Simulation summary

According to HSE06, monoclinic Li2TiO3 has a computed minimum direct band gap of 5.05 eV, a ρ of 3.47 g/cm3 and an energy above the convex hull of competing phases of -49 meV atom⁻¹. As measured, it has a density of 3.42 g/cm³. According to HSE06, MnCl3 (R-3c, #167) has a computed minimum direct band gap of 0.40 eV. At the HSE06 level, Li2HgI4 (I-4, #82) shows a computed minimum direct band gap of 3.14 eV, a ρ of 4.55 g/cm3 and an energy above the convex hull of competing phases of 7 meV atom⁻¹. At the HSE06 level, AgCN (R3m, #160) shows a computed minimum direct band gap of 4.75 eV. At the HSE06 level, RbPb(CO3)F (P-6m2, #187) shows a computed minimum direct band gap of 4.94 eV. According to HSE06, MgSc2Se4 spinel has a computed minimum direct band gap of 2.03 eV. Measurements on it find a band gap of 2.3 eV (powder, optical absorption). At the HSE06 level, NaBiO2 (C2/c, #15) shows a computed minimum direct band gap of 2.00 eV. According to HSE06, KNaB2O4 (R3) has a computed minimum direct band gap of 6.04 eV. At the r2SCAN level, CuGaGe2P4 (I-4) shows a computed minimum direct band gap of 1.13 eV. At the HSE06 level, Li4TiO4 (Cmcm, #63) shows a computed minimum direct band gap of 6.52 eV. According to HSE06, SiICl (C2/m, #12) has a computed minimum direct band gap of 2.15 eV. According to HSE06, Zn2GaTaN4 (I-42m, #121) has a computed minimum direct band gap of 3.58 eV. At the HSE06 level, SrCa2Sb2 (P-3m1, #164) shows a computed minimum direct band gap of 2.42 eV. At the HSE06 level, Na6HSe2Cl (Fm-3m, #225) shows a computed minimum direct band gap of 3.84 eV. At the r2SCAN level, SrCu2S2 (P-3m1, #164) shows a computed minimum direct band gap of 1.35 eV. At the HSE06 level, SrAlSnTaO6 (R3m) shows a computed minimum direct band gap of 3.88 eV. At the HSE06 level, Ca2MnCdSb2F2 (P-4m2, #115) shows a computed minimum direct band gap of 1.76 eV. At the HSE06 level, Mn2SeS (Pmmn) shows a computed minimum direct band gap of 2.14 eV. At the HSE06 level, Bi2Ga2Te5 (P-3m1, #164) shows a computed minimum direct band gap of 0.77 eV. According to HSE06, matlockite-type SrClF has a computed minimum direct band gap of 7.36 eV. At the HSE06 level, PbIBr (Pnma) shows a computed minimum direct band gap of 3.45 eV. At the r2SCAN level, TmAg2SbS4 (P2, #3) (remark: 4f levels left out) shows a computed minimum direct band gap of 1.78 eV. At the HSE06+D3 level, Cd5S4Br2 (P-4m2, #115) shows a computed minimum direct band gap of 2.53 eV, a ρ of 4.83 g/cm3 and an energy above the convex hull of competing phases of 21 meV atom⁻¹. According to HSE06, Rb3SeS2 (P-62m) has a computed minimum direct band gap of 2.35 eV. At the r2SCAN level, KWO2N (P4mm) shows a computed minimum direct band gap of 2.01 eV. At the r2SCAN level, K2NaSi3B2O10Cl (P1) shows a computed minimum direct band gap of 5.38 eV. According to HSE06, LiAgCl2 (Pmn2_1, #31) has a computed minimum direct band gap of 3.90 eV. At the HSE06 level, NaTa(BO3)2 (R-3, #148) shows a computed minimum direct band gap of 6.05 eV, a ρ of 4.78 g/cm3 and an energy above the convex hull of competing phases of 21 meV atom⁻¹. At the HSE06 level, ZnIn2Te4 (I-42m, #121) shows a computed minimum direct band gap of 1.45 eV. Experimentally, ZnIn2Te4 (phase not stated) has a smallest direct gap of 1.9 eV (85 K, unpolarized reflection). At the HSE06 level, delafossite CuScO2 (R-3m, #166) shows a computed minimum direct band gap of 3.68 eV, a ρ of 4.56 g/cm3 and an energy above the convex hull of competing phases of -13 meV atom⁻¹. Measurements on it find an optical gap of 3.88 eV (3-layer polytype, powder, UV-vis absorption spectra). According to rev-vdW-DF2, Hg3O (C2/c, #15) has a computed minimum direct band gap of 1.16 eV. At the HSE06 level, I-Cu2MoS4 (I-42m, #121) shows a computed minimum direct band gap of 2.25 eV.